Computed values

1. RbPb2I5 [I4/mcm]: PBE+D3(BJ) elastic constant C13 9.36 GPa, elastic constant C33 21.90 GPa, elastic constant C44 10.29 GPa
2. γ-Si3N4 [Fd-3m], +1% biaxial strain in the (001) plane, other dimensions held: PBE (remark: without LO-TO splitting) highest zone-center phonon frequency 910 cm⁻¹ [lab value: unstrained Si3N4 (P63/m): highest zone-centre phonon = 1047 cm⁻¹ (Raman)]
3. rhombohedral NiCu$_{4}$ [#166], under +2.4% shear between [1$\bar{1}$00] and [0001]: PBEsol (remark: doubtful) shear stress 1.282 GPa
4. trigonal Al$_{3}$Ga$_{3}$N$_{4}$As$_{2}$ [#156]: PET-MAD-S 1.6 (machine-learned potential) (remark: without LO-TO splitting) highest zone-center phonon frequency 768 cm⁻¹
5. rhombohedral VNi$_{2}$AlO$_{6}$ [#146]: HSE06 calculated band gap 1.8 eV
6. tetragonal Mg$_{2}$GaVP$_{4}$ [#82], +1% (100) biaxial strain: r2SCAN (remark: without LO-TO splitting) highest zone-center phonon frequency 415 cm⁻¹
7. RbK2CrO3 [C2/m]: PBE+U formation energy -1.7 eV per atom
8. cubic Al$_{3}$GaP$_{4}$ [#215]: PET-OMat-S (machine-learned potential) volume 21 Å³ per atom